DFT results

SevenNet-l3i5+D3(BJ) (machine-learned potential) run on KSnFI2 [P21/m], -1.5% isotropic strain within the (001) plane (remark: doubtful: it relaxed to a cell whose proportions differ from the given one's by over 8%; without LO-TO splitting) finished: maximum zone-center phonon frequency (no LO-TO splitting) = 328 1/cm
HSE06+BSE run on BN [F-43m], -1.2% uniaxial strain along [001] finished: refractive index at λ = 589 nm from the Bethe–Salpeter equation = 2.251; vs measured: unstrained BN (F-43m): refractive index 2.1 (300 K, infrared)